Computed values

[vdW-DF-C09] IrSF [P3m1], at 6 GPa: lowest Γ-point phonon frequency excluding acoustic modes (imaginary reported as negative) = 278.0 cm^-1
[DFT-HSE06] tetragonal BaInSr2 [I4/mmm, No. 139]: C33 = 19.24 GPa, C44 = 12.71 GPa, νH = 0.234, longitudinal wave velocity of the polycrystalline aggregate = 2.790 km/s, polycrystalline transverse sound velocity = 1.644 km/s, Debye temperature (elastic) = 149.4 K
[PET-OMat-S (machine-learned potential)] BaCu2In [R-3m]: C44 = 9.36 GPa, νH = 0.347, longitudinal wave velocity of the polycrystalline aggregate = 3.217 km/s, polycrystalline transverse sound velocity = 1.556 km/s, Debye temperature (elastic) = 177.3 K
[HSE06+D3] tetragonal H [I4/mmm, No. 139], at 3 GPa: computed direct band gap = 10.26 eV; vs measured: H2 (solid, P63/mmc) at ambient pressure: optical gap 11.1 eV (solid hydrogen, absorption edge, approximate)
[HSEsol] TiTa2SiC4 [P3m1]: electronic density of states near the Fermi level (within about 0.2 eV) = 0.171 states/eV per atom, Voigt–Reuss–Hill shear modulus = 87.96 GPa, Hill-averaged Young's modulus = 232.4 GPa, C11 = 364.3 GPa, C12 = 140.1 GPa, C13 = 141.0 GPa
[DFT-PBEsol] orthorhombic C3Hf2NTa2 [Pmmm, No. 47]: formation enthalpy = -1.06 eV atom⁻¹
[DFT-r2SCAN] rhombohedral BaPdSiSr [R3m, No. 160]: electronic density of states near the Fermi level (within about 0.2 eV) = 0.609 states/eV per atom, ħω_p (directional average) = 2.648 eV, intraband plasma frequency ωp (E ∥ ab) = 3.175 eV, Drude plasma frequency for light polarized along c = 0.932 eV, direction-averaged ρλ = 32.78 10⁻¹⁶ Ω m², product of resistivity and electron mean free path in the ab plane = 23.97 10⁻¹⁶ Ω m²
[HISS] cubic CoReRhSi [F-43m, No. 216]: electronic density of states near the Fermi level (within about 0.2 eV) = 0.197 states/eV per atom, spin polarization near the Fermi level = 99.73 %, Voigt–Reuss–Hill shear modulus = 74.70 GPa, Hill-averaged Young's modulus = 203.6 GPa, C11 = 309.1 GPa, C12 = 215.7 GPa
[PET-OMat-S (machine-learned potential)] tetragonal CaGeIr2Si [I4mm, No. 107]: formation enthalpy = -0.79 eV atom⁻¹
[PBEsol+U+D3(BJ)-ATM] zinc-blende ZnS [F-43m], +2% uniaxial strain along [001], other dimensions held: static relative permittivity = 8.7; vs measured: unstrained ZnS (sphalerite, F-43m): static permittivity 8.3 (at 10^12 Hz)
[BLYP] tetragonal PtY3Zn2 [P4/mmm, No. 123]: computed bandgap = 0.00 eV
[MACE-MPA-0 (machine-learned potential)] trigonal C2La3 [P-3m1, No. 164]: C44 = 5.28 GPa, νH = 0.352
[DFT-r2SCAN] monoclinic MgS4V2 [C2/m, No. 12] (remark: doubtful: a missing or small moment may come from starting with too little spin, or none): formation enthalpy = -1.26 eV atom⁻¹
[DFT-r2SCAN] rhombohedral HK [R3m, No. 160]: static relative permittivity = 7.0
[HISS] monoclinic CTaTi [Cm, No. 8]: electronic density of states near the Fermi level (within about 0.2 eV) = 0.335 states/eV per atom
[MS2] orthorhombic Al2NiSc [Cmcm, No. 63]: electronic density of states near the Fermi level (within about 0.2 eV) = 0.408 states/eV per atom
[DFT-r2SCAN] tetragonal O2SnZn [I4mm, No. 107]: ε∞ (isotropic average) = 4.719, static refractive index n(0) averaged over directions = 2.172
[DFT-PBEsol] rhombohedral Ag2LaZn [R-3m, No. 166], on the lattice of MgLaAg2: lowest Γ-point phonon frequency excluding acoustic modes (imaginary reported as negative) = 22.82 cm^-1
[rVV10] rhombohedral InS6Sb2Sc [R3m, No. 160] (remark: without LO-TO splitting): highest optical phonon frequency at Γ = 310 cm^-1
[DFT-PBEsol] rhombohedral AgPd3 [R-3m, No. 166]: electronic density of states near the Fermi level (within about 0.4 eV) = 0.978 states/eV per atom
[PET-OMat-S (machine-learned potential)] rhombohedral BeS3Te2Zn4 [R3m, No. 160]: formation enthalpy = -0.57 eV atom⁻¹
[DFT-PBEsol] tetragonal Br4FeLi [I-4, No. 82]: Debye temperature (elastic) = 101.9 K
[PET-OMAD-S (machine-learned potential)] monoclinic ordered Si0.5Ge0.375Sn0.125 [Pm, No. 6]: formation enthalpy = 0.06 eV atom⁻¹
[DFT-HSE06] tetragonal NbRe2Zr [P4/mmm, No. 123], +2.25% shear strain between [100] and [001]: computed bandgap = 0.00 eV
[DFT-PBEsol] BaMnGa2Ge [P4/mmm], -1.2% biaxial strain in the (100) plane (remark: without LO-TO splitting): highest optical phonon frequency at Γ = 375 cm^-1
[DFT-PBEsol] Ga3AsSb2 [P3m1]: V/N = 26.6 Å^3/atom
[PET-MAD-S 1.6 (machine-learned potential)] zinc-blende BP, -3.6% biaxial strain in the (111) plane: V/N = 11.0 Å^3/atom; vs measured: unstrained BP (F-43m): volume 11.68 Å³/atom (diffraction)
[DFT-HSE06] monoclinic Al2O7Si2 [C2/m, No. 12]: average bond length from Al to its 6 closest atoms = 1.944 Å
[DFT-r2SCAN] monoclinic ordered CuGaSe1.5S0.5 [C2, No. 5]: lowest Γ-point phonon frequency excluding acoustic modes (imaginary reported as negative) = 67.12 cm^-1
[rVV10] orthorhombic N [C222_1, No. 20]: computed direct band gap = 7.271 eV; vs measured: N2 (Pa-3): optical gap 8.5 eV (film, 6 K, VUV absorption)
[M06-2X] rhombohedral ordered Mg0.2Cd0.2Hg0.6S [R3m, No. 160], -4.5% biaxial strain in the (10-10) plane: computed direct band gap = 3.418 eV
[DFT-r2SCAN] Ti3SnO8 [Immm] (remark: doubtful: the cell and its end members may not have kept one structure): energy of mixing ΔE_mix (reference states: SnO2 and TiO2, both in space group P42/mnm) = 26.58 meV/atom